{"formula": "trigonal Sn2As2Te5", "sg": "No. 164", "xc": "HSE06", "calculated band gap [eV]": 0.29}
{"formula": "cubic Mg3GaN", "sg": "No. 221", "xc": "HSE06", "calculated band gap [eV]": 0.00}
{"formula": "Sr2Au2Sn", "sg": "P4/mbm", "xc": "r2SCAN", "calculated band gap [eV]": 0.00}
{"formula": "Sr4Ta6O19", "sg": "I23", "xc": "HSE06", "calculated band gap [eV]": 3.80}
{"formula": "orthorhombic Ba2WO5", "sg": "No. 62", "xc": "r2SCANh", "calculated band gap [eV]": 4.10, "lab value": "band gap = 3.9 eV (powder, UV-vis diffuse reflectance)"}
{"formula": "orthorhombic Th2Pt3Al5", "sg": "No. 36", "xc": "r2SCAN", "calculated band gap [eV]": 0.00}
{"formula": "orthorhombic KAsO3", "sg": "No. 19", "xc": "HSE06+D3", "calculated band gap [eV]": 5.54}
{"formula": "rhombohedral HgCd2O3", "sg": "No. 166", "xc": "HSE06", "calculated band gap [eV]": 1.31}
{"formula": "Lu2PdSi3", "sg": "Pmm2", "xc": "r2SCAN", "calculated band gap [eV]": 0.00}
{"formula": "monoclinic Zr2CuGe2", "sg": "No. 12", "xc": "r2SCAN", "calculated band gap [eV]": 0.00}
{"formula": "tetragonal CdIn2GeP4", "sg": "No. 121", "xc": "HSE06", "calculated band gap [eV]": 1.58}
{"formula": "tetragonal ErZnAsO", "sg": "No. 129", "xc": "HSE06", "remark": "4f levels left out", "calculated band gap [eV]": 1.73}
{"formula": "HfAsSe", "sg": "Immm", "xc": "HSE06", "calculated band gap [eV]": 0.00}
{"formula": "orthorhombic Au2O(SeO3)2", "sg": "No. 32", "xc": "DD-r2SCANH with spin-orbit coupling", "calculated band gap [eV]": 3.53}
{"formula": "orthorhombic Ga2VO4", "sg": "No. 74", "xc": "r2SCAN", "calculated band gap [eV]": 0.00}
{"formula": "cubic Sc2Ti2O7", "sg": "No. 227", "xc": "HSE06", "calculated band gap [eV]": 4.05}